Computed values

Crystal, Space group, System, Functional, Volume [Å³ per atom], experiment
4H-zinc sulfide, P63mc, initialized in form 2 of P63mc, DFT-r2SCAN, 19.6, "volume 19.81 Å³/atom (4-layer polytype, diffraction)"
double perovskite barium iron molybdate, -, -, DFT-r2SCAN, 13.1, volume 13.13 Å³/atom (diffraction)
orthorhombic InNbS4, Cmmm, at p = 4 GPa, DFT-PBE, 21.7, -
rhombohedral SnZnTe2, R-3m, at p = 3 GPa, DFT-PBEsol, 25.2, -
LiPZr2O6, P4/mmm, -, MACE-MPA-0 (machine-learned potential), 14.0, -
beta-ZnPd, P4/mmm, -, WC, 13.7, volume 14.06 Å³/atom (diffraction)
trigonal ordered Ta0.5Nb0.5N, P3m1, -, SevenNet-0 (machine-learned potential), 13.3, -
monoclinic Ir2PtCoSi4, Pm, -, SevenNet-l3i5 (machine-learned potential), 14.1, -
Nb3Sb, Pm-3n, +2% biaxial strain in the (111) plane, DFT-PBEsol, 18.3, unstrained Nb3Sb (Pm-3n): volume 18.19 Å³/atom (diffraction)
trigonal Hg2Zn2Se2TeS, P3m1, -, optB88-vdW, 27.8, -
trigonal VSi3C4, P3m1, -, DFT-PBEsol, 10.7, -
trigonal CoCu, P-3m1, -, DFT-PBE, 11.4, -
TiSiGeNbO8, I-4m2, -, MACE-MPA-0 (machine-learned potential), 10.9, -
tetragonal PbCaSn2O6, I-42m, -, MACE-MPA-0 (machine-learned potential), 13.4, -
face-centered cubic ruthenium, -, -, MACE-MPA-0 (machine-learned potential), 14.0, Ru (P63/mmc): volume 13.55 Å³/atom (diffraction)
FePtNi2, Pmmm, +0.8% biaxial strain in the (001) plane, EAM (force field), 11.6, -
HfVMn, Imma, -, PET-OMat-S (machine-learned potential), 15.2, -
Cu2InAlS4, I-4, -, DFT-PBE, 20.3, -
SiS2, P63/mmc, -, PET-MAD-S 1.6 (machine-learned potential), 38.0, SiS2 (I-42d): volume 21.34 Å³/atom (diffraction)
LaHfNO2, Imma, -, SevenNet-l3i5 (machine-learned potential), 14.0, -
α-tantalum, -, -, DFT-PBEsol, 17.7, volume 18.06 Å³/atom (diffraction)
tetragonal B3Al2Sb5, I-4m2, -, PET-MAD-S 1.6+D3(BJ) (machine-learned potential), 22.0, -
tetragonal ordered Sn0.75Ge0.25O2, I-42m, -2.4% biaxial strain parallel to (001), PET-MAD-S 1.6 (machine-learned potential), 10.6, -
monoclinic Sr2SbVO6, Pm, +1% axial strain in the [100] direction, DFT-PBE, 16.4, -